How well do first-principles methods describe Ga2TeSe2 (I41md)?

### Volume
| source | value | notes |
|---|---|---|
| r²SCAN | 29.17 Å³/atom | calculated |
| LDA | 27.4 Å³/atom | calculated |
| PBE | 30.46 Å³/atom | calculated |
| PET-OMAD-S (machine-learned potential) | 28.16 Å³/atom | calculated |
| MS-PBEl | 30.17 Å³/atom | calculated |
| WC | 28.35 Å³/atom | calculated |
| PBEsol | 28.21 Å³/atom | calculated |
| PBEsol+SOC | 28.25 Å³/atom | calculated |
| TPSS | 29.79 Å³/atom | calculated |
| r²SCANh | 29 Å³/atom | calculated |
| mBEEF | 30.1 Å³/atom | calculated |
| HSE06 | 29.41 Å³/atom | calculated |
| AM05 | 29.04 Å³/atom | calculated |
| r²SCAN+SOC | 29.2 Å³/atom | calculated |
| lab | 28.26 Å³/atom | diffraction |

### Lattice constant a
| source | value | notes |
|---|---|---|
| HSE06 | 7.349 Å | calculated |
| r²SCAN | 7.342 Å | calculated |
| lab | 7.261 Å | diffraction |

### Lattice constant c
| source | value | notes |
|---|---|---|
| HSE06 | 10.89 Å | calculated |
| r²SCAN | 10.82 Å | calculated |
| lab | 10.72 Å | diffraction |